At the PET-OMAD-S (machine-learned potential) level, CdHgSe2 (P-4m2) shows a volume of 28.5 Å³ per atom.
According to PET-MAD-S 1.6 (machine-learned potential), BAlP₂ (R3m, No. 160) has a volume of 15.9 Å³ per atom.
At the revTPSS level, B2NAs (P-4m2) shows a volume of 9.5 Å³ per atom.
In experiments on unstrained Rb2Se (Fm-3m), the volume is 42.97 Å³/atom (diffraction). According to revTPSS, antifluorite Rb₂Se (biaxially strained by -2.25% in the (001) plane) has a volume of 43.0 Å³ per atom.
In the lab, YB2 (P6/mmm) shows a volume of 12.12 Å³/atom (diffraction). According to PET-OMAD-S (machine-learned potential), AlB2-type YB₂ has a volume of 11.8 Å³ per atom.
In experiments on unstrained In (I4/mmm), the volume is 25.49 Å³/atom (diffraction). At the PBE+D3 level, body-centered tetragonal In (-1.2% uniaxial strain parallel to [100]) shows a volume of 26.5 Å³ per atom.
At the DFT (r2SCAN) level, AuAg2In (P-6m2) shows a volume of 18.9 Å³ per atom.
In the lab, V (Im-3m) shows a volume of 13.94 Å³/atom (diffraction). According to DFT-PBEsol, V (Im-3m, No. 229) has a volume of 13.0 Å³ per atom.
According to DFT-PBEsol, ordered Ga₀.₅Al₀.₅N (P3m1, No. 156) has a volume of 10.9 Å³ per atom.
According to DFT-PBEsol, zinc-blende BeS (F-43m) (+1.5% uniaxial strain along [111]) has a volume of 14.3 Å³ per atom.
According to DFT-PBEsol, B₆P (R-3m, No. 166) (biaxially strained by +2.4% in the (0001) plane) has a volume of 9.0 Å³ per atom.
At the r²SCAN+D3(BJ) level, berndtite (SnS₂) (P-3m1, No. 164) shows a volume of 23.0 Å³ per atom.
Measurements on NiZr2 (I4/mcm) find a volume of 18.32 Å³/atom (diffraction). According to EAM (force field), NiZr₂ (I4/mcm, No. 140) has a volume of 17.8 Å³ per atom.
At the PET-OMat-S (machine-learned potential) level, VMoTiC₂ (R3m, No. 160) shows a volume of 11.2 Å³ per atom.
In experiments on CeO2 (Fm-3m) at ambient pressure, the volume is 13.19 Å³/atom (295 K, diffraction). At the SevenNet-l3i5 (machine-learned potential) level, ceria (CeO2) (Fm-3m) (at 6 GPa) shows a volume of 13.2 Å³ per atom.
According to PET-OMAD-S (machine-learned potential), B2 IrAl (Pm-3m) (at 10 GPa) has a volume of 12.8 Å³ per atom.